{"formula": "B4PSb3", "sg": "Amm2", "xc": "hybrid DFT (HSE06)", "theoretical energy band gap [eV]": 1.06}
{"formula": "ordered Mg0.5Zn0.5O", "sg": "P3m1", "case": "+0.5% biaxial strain in the (0001) plane", "xc": "GW (G0W0 from PBE)", "theoretical energy band gap [eV]": 3.40, "experiment": "Mg0.5Zn0.5O (alloy): band gap = 4.5 eV (film)"}
{"formula": "Zn2InAlO5", "sg": "P63/mmc", "xc": "HSE06@PBE", "theoretical energy band gap [eV]": 3.45}
{"formula": "zinc-blende ZnTe", "xc": "RPBE+D4+SOC", "theoretical energy band gap [eV]": 1.18, "experiment": "band gap = 2.26 eV"}
{"formula": "Nb3CrSe6", "sg": "P6322", "xc": "DFT-PBEsol", "theoretical energy band gap [eV]": 0.00}
{"formula": "Y2Sc2Al3N7", "sg": "R-3m", "case": "+5.4% shear strain between [1-100] and [0001]", "xc": "DFT (LDA)", "theoretical energy band gap [eV]": 0.18}
{"formula": "tetragonal WSi2", "case": "+2.4% uniaxial strain along [110], other dimensions held", "xc": "LDA+SOC", "theoretical energy band gap [eV]": 0.00, "experiment": "WSi2 (hexagonal, P6222): band gap = 0.4 eV (film, from temperature dependence of resistivity, resistivity versus temperature)"}
{"formula": "KLi6BiO6", "sg": "R-3m", "case": "+0.5% uniaxial strain along [1-100]", "xc": "HSE06@PBE", "theoretical energy band gap [eV]": 2.98}
{"formula": "Na3V6N11", "sg": "P4bm", "xc": "DFT (r2SCAN)", "theoretical energy band gap [eV]": 1.02}
{"formula": "ordered WS0.75SeTe0.25", "sg": "P3m1", "xc": "optB88-vdW", "theoretical energy band gap [eV]": 0.43}
{"formula": "ScInN2", "sg": "P4/mmm", "xc": "GW (G0W0 from LDA)", "theoretical energy band gap [eV]": 1.59}
{"formula": "Cs2SnBr6", "sg": "Fm-3m", "case": "on the lattice of Cs2SnCl6", "xc": "DFT (r2SCAN)", "theoretical energy band gap [eV]": 1.52}
{"formula": "ordered Hf0.25Zr0.25Ti0.5S2", "sg": "C222", "xc": "PBE0", "theoretical energy band gap [eV]": 1.19}
{"formula": "Ge2Bi2Te5", "sg": "R3m", "case": "+1.5% biaxial strain in the (0001) plane", "xc": "PBE0", "remark": "doubtful: the step to a band edge, which was taken from another method's bands, may not hold here", "theoretical energy band gap [eV]": 0.74}
{"formula": "Mg2MnB6", "sg": "C2/m", "xc": "DFT-PBEsol", "theoretical energy band gap [eV]": 0.00}
{"formula": "ZrTi2O6", "sg": "C222", "case": "at 1.5 GPa", "xc": "DFT (r2SCAN)", "theoretical energy band gap [eV]": 4.29}